Calculated properties

With DFT (PBE), we obtain for ordered Sc$_{0.5}$In$_{0.25}$Ga$_{0.25}$N [Pmm2] (under biaxial strain of +0.5% in the (001) plane) a volume of 12 Å³ per atom.

With PET-OMat-S (machine-learned potential), we obtain for Ta5W2C7 [R-3m] (+2.25% biaxial strain in the (0001) plane) a volume of 11 Å³ per atom.

With PBE+D3, we obtain for trigonal Te ([1$\bar{1}$00] axis strained uniaxially by +2%) a volume of 34 Å³ per atom. Experiment gives unstrained Te (P3221) a volume of 33.77 Å³/atom (diffraction).

Calculations on IrNi$_{3}$GeSi$_{3}$ [Pm] with BLYP yield a volume of 14 Å³ per atom.

With MACE-MPA-0 (machine-learned potential), we obtain for TiWNi$_{4}$ [C2/m] (under biaxial strain of -2% in the (010) plane) a volume of 12 Å³ per atom.

With MACE-MPA-0 (machine-learned potential), we obtain for TaVO5 [Pm] (at 4.5 GPa) a volume of 13 Å³ per atom. In the lab, TaVO5 (Pnma) at ambient pressure shows a volume of 16.19 Å³/atom (diffraction).

With DFT-LDA, we obtain for ordered Ga$_{0.5}$Al$_{0.5}$Sb [P$\bar{4}$m2] ([110] axis strained uniaxially by +1%) a volume of 28 Å³ per atom.

With MACE-MPA-0 (machine-learned potential), we obtain for Ru$_{2}$Pd$_{5}$Ge$_{2}$Si$_{2}$ [P3m1] a volume of 15 Å³ per atom.

Calculations on Al2H [R-3m] with DFT (PBE) yield a volume of 12 Å³ per atom.

With PET-MAD-S 1.6 (machine-learned potential), we obtain for MgAl2O4 spinel [Fd-3m] (at 1.5 GPa) a volume of 9 Å³ per atom. Experimentally, MgAl2O4 (Fd-3m) at ambient pressure has a volume of 9.87 Å³/atom (diffraction).

With DFT (PBE), we obtain for Na2OsO4 [P-62m] (-3.6% biaxial strain in the (0001) plane) a volume of 12 Å³ per atom.

With PBE+U, we obtain for EuPdCd [Pnma] a volume of 25 Å³ per atom. As measured, it has a volume of 23.61 Å³/atom (diffraction).

Calculations on ordered Sn$_{0.1}$Si$_{0.4}$Ge$_{0.5}$ [Imm2] (under biaxial strain of -1% in the (001) plane) with DFT (PBEsol) yield a volume of 22 Å³ per atom.

With PET-MAD-S 1.6 (machine-learned potential), we obtain for violarite (FeNi2S4) [Fd-3m] (-1.5% biaxial strain in the (110) plane) a volume of 14 Å³ per atom. As measured, unstrained FeNi2S4 (Fd-3m) has a volume of 15.14 Å³/atom (diffraction).

Calculations on MgCdGa [I$\bar{4}$m2] with SevenNet-0 (machine-learned potential) yield a volume of 24 Å³ per atom.

Calculations on LiMg$_{14}$Zr [Amm2] with r2SCAN meta-GGA yield a volume of 22 Å³ per atom.

With PET-OMAD-S (machine-learned potential), we obtain for pentlandite Co$_{9}$S$_{8}$ a volume of 13 Å³ per atom. Experimentally, it has a volume of 14.39 Å³/atom (diffraction).

With rigid-ion Morse (force field), we obtain for ScAlO$_{3}$ [R3c] (4 GPa) a volume of 10 Å³ per atom. Experiment gives ScAlO3 (Pnma) at ambient pressure a volume of 9.30 Å³/atom (283 K, diffraction).

With DFT (PBE), we obtain for Pt$_{3}$CoSi$_{4}$ [Pm] a volume of 14 Å³ per atom.

Calculations on Ag2Sc2TeSe3 [Fmm2] with r2SCAN meta-GGA yield a volume of 29 Å³ per atom.

With r2SCAN meta-GGA, we obtain for KTaS3 [R3m] (at 2 GPa) a volume of 23 Å³ per atom.

Calculations on ScAl$_{3}$O$_{6}$ [R3] ([0001] axis strained uniaxially by +3.6%) with MACE-MPA-0 (machine-learned potential) yield a volume of 10 Å³ per atom.

With SevenNet-0 (machine-learned potential), we obtain for ordered CsPbBr$_{1.5}$Cl$_{1.5}$ [R$\bar{3}$m] (under biaxial strain of +2% in the (0001) plane) a volume of 41 Å³ per atom.

With optB86b-vdW+U, we obtain for Zn2SSe [R3m] a volume of 21 Å³ per atom.